{"formula": "L12 Au3Ni", "sg": "Pm-3m", "case": "pressure: 4 GPa", "xc": "DFT-PBEsol", "volume per atom [A^3/atom]": 15.3}
{"formula": "ordered Mg0.25Cd0.5Zn0.25Te", "sg": "Pm", "case": "pressure: 1.5 GPa", "xc": "DFT-PBEsol", "volume per atom [A^3/atom]": 31.3}
{"formula": "fcc Ag", "observed": "shear modulus = 30.3 GPa (293 K, isotropic aggregate), Young's modulus = 82.7 GPa (fcc), C11 = 124 GPa (single crystal, 300 K), C12 = 89.4 GPa (single crystal), C44 = 44 GPa (fcc, single crystal)", "xc": "DFT-PBE", "average electron speed at the Fermi level [10⁵ m/s]": 13.99, "polycrystalline shear modulus in the Voigt-Reuss-Hill approximation [GPa]": 29.36, "Young's modulus (Voigt–Reuss–Hill average) [GPa]": 79.72, "C11 [GPa]": 114.4, "C12 [GPa]": 82.79, "C44 [GPa]": 44.36}
{"formula": "Li2AsPS6", "sg": "Cm", "xc": "DFT-PBE", "volume per atom [A^3/atom]": 22.5}
{"formula": "ordered AsSbSe0.5S0.5Te2", "sg": "Imm2", "xc": "DFT-PBE", "heat of formation [eV per atom]": 0.04}
{"formula": "SmPd2Ga2", "sg": "I4/mmm", "case": "ε_[100] = -2.4%, uniaxial", "xc": "DFT-r2SCAN", "remark": "doubtful: the cells may be in different spin or electronic states, so their differences needn't come from the stated change", "magnetization M [μB/atom]": 1.22}
{"formula": "MgYAuPb", "sg": "F-43m", "case": "+2% equibiaxial strain in (001)", "xc": "AM05", "average in-plane stress (tensile positive) [GPa]": 1.636}
{"formula": "WReSe4", "case": "sheet, +3.6% biaxial strain in its plane", "xc": "DFT-r2SCAN", "electronic density of states near the Fermi level (within about 0.2 eV) [states/eV per atom]": 0.320, "strain energy per atom [meV/atom]": 33.91, "average in-plane stress (tensile positive) [N/m]": 4.506}
{"formula": "LuInGa2O6", "sg": "P-3m1", "xc": "DFT-PBEsol", "heat of formation [eV per atom]": -2.36}
{"formula": "HgSO4", "sg": "Pmn21", "observed": "volume = 12.59 Å³/atom (diffraction)", "xc": "SevenNet-l3i5 (machine-learned potential)", "volume per atom [A^3/atom]": 13.7}
{"formula": "FeNbO4", "sg": "Cmmm", "case": "-2% biaxial strain in the (001) plane", "observed": "unstrained FeNbO4 (P2/c): volume = 10.82 Å³/atom (diffraction)", "xc": "CHGNet 0.3.0 (machine-learned potential)", "remark": "not the ground state", "volume per atom [A^3/atom]": 11.2}
{"formula": "CeAuSb2", "sg": "P4/nmm", "xc": "DFT-PBEsol", "volume per atom [A^3/atom]": 23.8}